Simulation summary

Within the Hubbard-I limit (on PBEsol, with multiplets scaled to measurement), EuTiO3Br (space group C2/m) is found to have a valence-band-to-4f charge-transfer energy of 2.9 eV and a lanthanide valence in the Hubbard-I approximation of 3.
CoRhBe₂ (space group Fm3̄m) was studied in DFT-PBEsol, where its formation energy equals -0.5 eV/atom.
Ta₆Os₃Cu (space group R3m) was studied in DFT-PBE, where its crystallographic density Dx equals 17.43 g/cc, its E_coh per atom equals 7.97 eV/atom and its Fermi-level density of states equals 0.43 per eV per atom.
zinc blende magnesium selenide (space group F4̄3m) was studied in DFT-PBEsol, where its crystallographic density Dx equals 3.28 g/cc. Experiment gives MgSe (cubic) a density of 4.2 g/cm³.
TaRe₂SiN₂ (space group P3̄m1) was studied in DFT-r2SCAN, where its net spin moment equals 0.2 μ_B/atom.
Sc2PtIn (space group P4/mmm) was studied in DFT-r2SCAN, where its crystallographic density Dx equals 8.23 g/cc, its E_coh per atom equals 4.96 eV/atom and its Fermi-level density of states equals 0.694 per eV per atom.
KNa2BN2 (space group I4/mmm) was studied in DFT-PBE, where its average volume per atom equals 16 A^3/atom.
RbAlTe₂O₈ (space group P1̄) was studied in DFT-r2SCAN, where its net spin moment equals 0.0 μ_B/atom.
Within PET-OMATPES scaled to r²SCAN+rVV10, in a cluster expansion on structures that the potential relaxed and DFT didn't, Cr₂SbAsO₆ (space group R3) (pair: As Sb) is found to have a disordering temperature T_dis (DFT-scaled MLIP-CE) of 462 K, a temperature at which the structure becomes fully disordered in a machine-learning potential's cluster expansion, rescaled to DFT of 480 K, a degree of antisite disorder at T = 1000 K from an ML-potential cluster expansion rescaled to DFT of 50 % and an ordering energy from an MLIP-based cluster expansion, scaled to DFT of 6 meV per atom.
PbB2O3F2 (space group P31m) was studied in DFT-HSE06, where its calculated band gap equals 6.6 eV.
bismuth oxysulfide (space group Amm2) was studied in r²SCAN+D4, where its average volume per atom equals 19 A^3/atom.
Within r²SCAN+U, chromium arsenate (space group Cmmm) is found to have a crystallographic density Dx of 5.55 g/cc and a decomposition energy ΔEd (compound minus competing phases) of -43 meV per atom.
Within DD-r²SCANH with spin-orbit coupling, ZnS2O7 (space group C2) is found to have a calculated band gap of 9.3 eV.
Within DFT-PBE, hollandite RbCr₄O₈ is found to have a formation energy of -2.0 eV/atom.
Within DFT-r2SCAN, Nb₂RuB₂H (space group P4/mbm) is found to have a bulk modulus K of 283 GPa.
rubidium phosphate (space group I4̄2m) was studied in DFT-r2SCAN, where its crystallographic density Dx equals 3.69 g/cc, its decomposition energy ΔEd (compound minus competing phases) equals 80 meV per atom and its E_coh per atom equals 4.39 eV/atom.